Task: estimate the HSE06+D3(BJ) result for ZrSnPtS<sub>6</sub> in P3m1, no. 156 (+1.5% shear strain between [11-20] and [1-100]).
Answer: calculated band-gap energy 1.01 eV

Task: estimate the HSE06 hybrid DFT result for TaSi2C3 in P3m1 (on the lattice of TiSi2C3).
Answer: calculated band-gap energy 0.00 eV

Q: What does HSE06 hybrid DFT give for Sr2BiF2 in I4/mmm?
A: The calculated band-gap energy is 0.00 eV.

Q: What does r2SCAN meta-GGA give for Na<sub>2</sub>LiAgBe<sub>4</sub>Sb<sub>4</sub> in C2/m, no. 12 (remark: doubtful: this method may have relaxed the cell to another structure than the given one)?
A: The calculated band-gap energy is 0.91 eV.

Q: What does HSE06 hybrid DFT give for MnRuNiAl in F-43m, no. 216 (+0.75% uniaxial strain along [001])?
A: The calculated band-gap energy is 0.00 eV.

Q: What does vdW-DF-C09 give for CdZnTe2 in P3m1?
A: The calculated band-gap energy is 0.77 eV.

Task: estimate the HSE06 hybrid DFT result for AgBSe<sub>2</sub> in C2/m, no. 12.
Answer: calculated band-gap energy 0.00 eV

Q: What does HISS give for CSi<sub>3</sub> in P2/m, no. 10?
A: The calculated band-gap energy is 0.00 eV.

Task: estimate the DFT-LDA result for NbWRuNi in P-1, no. 2.
Answer: calculated band-gap energy 0.00 eV

Task: estimate the HSE06 hybrid DFT result for KN<sub>3</sub> in R-3m, no. 166 (+2.25% shear strain between [1-100] and [11-20]).
Answer: calculated band-gap energy 5.44 eV

Q: What does WC give for CsRb<sub>3</sub>AuICl<sub>2</sub> in Pm, no. 6?
A: The calculated band-gap energy is 3.27 eV.

Q: What does HSE06 hybrid DFT give for ScBiS<sub>2</sub> in C2/c, no. 15 (-2.4% uniaxial strain along [010], other dimensions held)?
A: The calculated band-gap energy is 0.00 eV.

Q: What does HSE06 hybrid DFT give for ZrTaRu in I4mm, no. 107?
A: The calculated band-gap energy is 0.00 eV.

Q: What does rSCAN give for In<sub>2</sub>Al<sub>2</sub>PSb<sub>3</sub> in P3m1, no. 156?
A: The calculated band-gap energy is 0.00 eV.

Q: What does HSE06 hybrid DFT give for Fe<sub>2</sub>Co in I4/mmm, no. 139 (at 8 GPa)?
A: The calculated band-gap energy is 0.00 eV.

Task: estimate the HSE06+D3 result for GeCl<sub>2</sub> in Pnma, no. 62.
Answer: calculated band-gap energy 2.38 eV

Q: What does DFT (PBEsol) give for Hf<sub>2</sub>RhNiCu<sub>2</sub>Al<sub>2</sub> in P-4m2, no. 115?
A: The calculated band-gap energy is 0.00 eV.

Task: estimate the HSE06 hybrid DFT result for KSbTe<sub>2</sub> in R-3m, no. 166.
Answer: calculated band-gap energy 1.17 eV

Q: What does evGW@r²SCAN give for In4AlPAs4 in Imm2?
A: The calculated band-gap energy is 0.99 eV.

Q: What does HSE06 hybrid DFT give for Ga<sub>4</sub>PAs<sub>3</sub> in Pmm2, no. 25?
A: The calculated band-gap energy is 1.64 eV.
Measurements on Ga4PAs3 (alloy, F-43m) find a band gap of 1.72 eV (film, photoluminescence).

Q: What does PBE0 give for SrAgP in P6<sub>3</sub>/mmc, no. 194 (on the lattice of BaAgP)?
A: The calculated band-gap energy is 1.01 eV.

Task: estimate the HISS result for MgZn<sub>2</sub>Sc<sub>2</sub>O<sub>6</sub> in R3m, no. 160 (on the lattice of MgZn2In2O6).
Answer: calculated band-gap energy 4.88 eV

Task: estimate the HSE06 hybrid DFT result for HfWTiN<sub>3</sub> in P-3m1, no. 164 (on the lattice of HfZrTiN3).
Answer: calculated band-gap energy 0.00 eV

Task: estimate the r²SCAN+SOC result for ordered HgS0.25Se0.25Te0.5 in P3m1, #156.
Answer: calculated band-gap energy 0.00 eV